Calculated properties

TiAl in P63/mmc
functional: EAM (force field)
isotropic shear modulus μ (Hill approximation): 23.65 GPa
Young's modulus (Voigt–Reuss–Hill average): 62.38 GPa
C11: 104.3 GPa
C12: 54.06 GPa
C13: 29.05 GPa
C33: 90.20 GPa
expt.: TiAl (P4/mmm): Young's modulus 176 GPa (polycrystal, 298 K, stoichiometric binary); TiAl (γ, P4/mmm): shear modulus 75.7 GPa (298 K)

InGaBP3 in P3m1
functional: PBEsol
remark: doubtful: the gap is so narrow that the bands may be inverted
electron effective mass m*: 0.14 m_0

C40 vanadium disilicide in P6222
functional: PBEsol
C33: 467.4 GPa
C44: 140.0 GPa
Poisson's ratio from the Hill-averaged bulk and shear moduli: 0.172
polycrystalline longitudinal sound velocity: 9.144 km/s
transverse sound velocity v_t of the polycrystalline aggregate: 5.753 km/s
Debye temperature from elastic constants: 813.4 K
expt.: C33 422.3 GPa (experimental value quoted from Chu et al. 1996), C44 135.7 GPa (experimental value quoted from Chu et al. 1996), Poisson's ratio 0.167, longitudinal speed of sound 8.757 km/s (ultrasonic), transverse speed of sound 5.535 km/s (ultrasonic), Debye temperature 665 K (calorimetric, low-temperature specific heat)

tetragonal GeS2 in I-42d
functional: PBEsol
C13: 23.25 GPa
C33: 41.09 GPa
C44: 25.48 GPa
Poisson's ratio from the Hill-averaged bulk and shear moduli: 0.230
polycrystalline longitudinal sound velocity: 3.538 km/s
transverse sound velocity v_t of the polycrystalline aggregate: 2.095 km/s

calcium cyanamide in R-3m
functional: r²SCAN
V/N: 14.6 Å3/atom
expt.: volume 14.54 Å³/atom (diffraction)

wurtzite BeO in P63mc
functional: PET-OMat-S (machine-learned potential)
V/N: 7.1 Å3/atom
expt.: volume 6.90 Å³/atom (diffraction)

elemental silver, +4.5% [001]/[110] shear strain
functional: r²SCAN
density of electronic states g(E) within roughly 0.2 eV on either side of the Fermi level: 0.256 states/eV per atom
avg. Fermi velocity v_F: 14.70 10⁵ m/s
direction-averaged Drude plasma frequency: 9.302 eV
direction-averaged resistivity scaling figure of merit (ρ_0λ): 8.587 10⁻¹⁶ Ω m²
shear stress component: 1.430 GPa
expt.: unstrained Ag (Fm-3m): plasma energy 9.2 eV (optical constants)

rocksalt cesium chloride
functional: r²SCAN
remark: doubtful: it includes the strain energy of another functional's geometry
total energy with respect to the CsCl structure type: 2.24 meV/atom